Calculated properties

Ag1 Cl3 Cs2 (Pnma) by r2SCAN+rVV10 => volume 34 Å³ per atom; vs observed: volume 34.51 Å³/atom (diffraction)
Ge23 N32 W1 (R-3m) by r²SCAN => magnetic moment 0.0 μB per atom
2H-silicon carbide, (11-20) facet, slab: large by the study of adsorption in HSE06+D4 (starting from r2SCAN's structures) => adsorption energy of H by HSE06+D4 -0.71 eV
Br3 I1 Ta1 (C2/m) by HSE06+D3 => volume 29 Å³ per atom
H1 N4 Ti3 (Cm) by r²SCAN => formation energy -1.5 eV per atom
Li1 Nb7 O12 (P21/c) by r²SCAN => density 5.58 g/cm³, energy above competing phases 63 meV/atom, cohesive energy 6.62 eV/atom
ilmenite-type magnesium metastannate by HSE => calculated band gap 4.5 eV; vs observed: MgSnO3 (phase not stated): optical gap 3.38 eV (film, direct allowed, spray-deposited from 1:1 Mg:Sn solution, annealed at 500 C, Tauc plot)
Al2 As1 Ir3 K1 Ni1 Pd1 Sb1 Zr2 (P3m1) by r²SCAN => magnetic moment 0.0 μB per atom
KCa7GaSn6Te7O42 (P3) by r2SCAN+rVV10 => bulk modulus 104 GPa
As4 Sc5 Se1 (R3m) by r²SCAN => formation energy -1.7 eV per atom
Al1 Cs1 Te2 (C2/c) by the study of doping limits (r2SCAN+rVV10, against HSE06's band edges) => p-type doping limit above the valence-band top -0.52 eV, n-type doping limit below the conduction-band bottom 0.38 eV
Ga1 In3 N4 (Cm), (010) facet by r2SCAN+rVV10 => surface energy 1.7 J/m²
Al1 Os1 Ru6 Ti6 (C2/m), (53-3) facet by r²SCAN => surface energy 3.0 J/m²
Bi2 I3 Y1 (P31m) by r2SCAN+rVV10 => volume 50 Å³ per atom
Bi1 Cd1 Cl1 O2 (P21/m) by HSE => calculated least direct gap 4.28 eV
N1 Ni3 Zn1 (Pm-3m) by r²SCAN => volume 10 Å³ per atom